{"compound": "B1 titanium(IV) carbide(110) surface", "system": "12.3 Å thick film", "method": "vdW-DF2", "remark": "doubtful: it includes the strain energy of another functional's geometry", "surface formation energy [J m-2]": 3.31, "observed": "TiC (Fm-3m): mean surface energy 1.19 J/m² (face)"}
{"compound": "rhombohedral La2WO6", "space_group": "R-3, no. 148", "method": "HSE06@PBE", "calculated energy band gap [eV]": 4.85}
{"compound": "monoclinic KNaPt4Se3S3", "space_group": "Cm, no. 8", "method": "MACE-MPA-0 (machine-learned potential)", "incompressibility [GPa]": 22}
{"compound": "monoclinic GeC3Si6", "space_group": "Cm, no. 8", "method": "GGA-PBE", "mean atomic volume [Å3/atom]": 14.5}
{"compound": "CuPt-ordered InP0.5As0.5(11-20) surface", "system": "8.5 Å thick film", "method": "GGA-PBE", "valence band maximum below the vacuum level [eV]": 5.12}
{"compound": "Mo3ReS8", "space_group": "Pmm2", "system": "neutral S vacancy (site 1 of 4), 24-atom cell, from the pure elements", "method": "DFT-LDA", "remark": "doubtful: it includes the strain energy of another functional's geometry", "energy of formation [eV]": 3.53}
{"compound": "tetragonal SrYCoO4(100) surface", "space_group": "I4mm, no. 107", "system": "7.4 Å thick film", "method": "r2SCAN+rVV10", "calculated energy band gap [eV]": 0.29}
{"compound": "rhombohedral AuCrS2", "space_group": "R-3m, no. 166", "method": "DFT-LDA", "net magnetization [μB/atom]": 0.75}
{"compound": "orthorhombic LaLuO2Cl2", "space_group": "Imma, no. 74", "method": "r²SCAN", "remark": "doubtful: it includes the strain energy of another functional's geometry", "formation energy from the elements [eV per atom]": -3.42}
{"compound": "trigonal CdMnTe2", "space_group": "P-3m1, no. 164", "method": "MACE-MPA-0 (machine-learned potential)", "remark": "without LO-TO splitting", "highest phonon wavenumber at q = 0 (without LO–TO splitting) [cm^-1]": 136}
{"compound": "orthorhombic CoNiCu(100) surface", "space_group": "Imm2, no. 44", "system": "6.2 Å thick film", "method": "optB88-vdW", "electronic density of states near the Fermi level (within about 0.2 eV) [states/eV per atom]": 1.325, "spin polarisation in the vicinity of the Fermi level [%]": -75.73, "largest local spin magnetic moment μ_spin [μB]": 1.808}
{"compound": "cubic Sc6In2CN", "space_group": "Fm-3m, no. 225", "method": "SevenNet-l3i5 (machine-learned potential)", "Voigt–Reuss–Hill shear modulus [GPa]": 55.18, "Young's modulus E in the Hill approximation [GPa]": 138.3, "highest zone-center phonon frequency of the computed cell [cm^-1]": 453.3, "mixing energy relative to Sc3InN and Sc3InC in the Pm-3m structure [meV atom⁻¹]": 2.433}
{"compound": "rhombohedral InGa2AlSb4", "space_group": "R3m, no. 160", "system": "neutral Al-on-Ga antisite (AlGa) (site 1 of 2), relative to the pure elements, supercell of 32 atoms", "method": "GGA-PBEsol", "energy of formation [eV]": 0.02}
{"compound": "rhombohedral InGaAl2O6", "space_group": "R3, no. 146", "method": "HSE06@PBE", "calculated largest energy gap near the Fermi level [eV]": 4.970, "calculated E_LUMO − E_HOMO [eV]": 4.970}
{"compound": "trigonal TaMoS3Te", "space_group": "P3m1, no. 156", "system": "In-for-Ta substitution (InTa), substituted fraction x = 1/4", "method": "PBE+D3(BJ)", "electronic density of states near the Fermi level (within about 0.4 eV) [states/eV per atom]": 0.263}
{"compound": "Al2SbP", "space_group": "P-4m2", "method": "GGA-PBE", "mean atomic volume [Å3/atom]": 25.1}
{"compound": "Mo4S3Se2Te3", "space_group": "Cm", "method": "SevenNet-l3i5 (machine-learned potential)", "remark": "doubtful: it includes the strain energy of another functional's geometry", "formation energy from the elements [eV per atom]": -0.55}
{"compound": "GaP (gallium monophosphide)", "system": "(110) surface, 7.8 Å thick film", "method": "HSE06@PBE", "calculated Eg^dir [eV]": 2.615, "observed": "bulk GaP (F-43m): smallest direct gap 2.9 eV"}
{"compound": "monoclinic CaLa5(010) surface", "space_group": "C2/m, no. 12", "system": "7.5 Å thick film", "method": "GGA-PBEsol", "surface formation energy [J m-2]": 1.05}
{"compound": "hexagonal SnC (tin monocarbide)", "space_group": "P6_3mc, no. 186", "system": "B-for-C substitution (BC) (site 2 of 3), substituted fraction x = 1/18", "method": "r²SCAN", "calculated largest energy gap near the Fermi level [eV]": 0.799, "calculated E_LUMO − E_HOMO [eV]": 0.000}
{"compound": "monoclinic ordered PbSe0.5Te0.5", "space_group": "Pm, no. 6", "system": "Au-for-Pb substitution (AuPb) (site 1 of 6), substituted fraction x = 1/12", "method": "GGA-PBEsol", "calculated largest energy gap near the Fermi level [eV]": 0.319, "calculated E_LUMO − E_HOMO [eV]": 0.000, "observed": "undoped PbSe0.5Te0.5 (alloy, Fm-3m): band gap 0.3 eV (300 K, optical gap)"}
{"compound": "orthorhombic TiO2 (titanium(IV) oxide)", "space_group": "Pnma, no. 62", "system": "(010) surface, 5.7 Å thick film", "method": "HSE", "EA [eV]": 3.93, "observed": "TiO2 (phase not stated): electron affinity 3.9 eV"}
{"compound": "cubic Co2ZnGe(110) surface", "space_group": "Fm-3m, no. 225", "system": "4.0 Å thick film", "method": "GGA-PBE", "work function [eV]": 4.72}
{"compound": "HfZrO4", "space_group": "P-4m2", "system": "Si substituting for Hf, 1 in 4", "method": "GGA-PBE", "calculated largest energy gap near the Fermi level [eV]": 3.733, "calculated E_LUMO − E_HOMO [eV]": 3.733}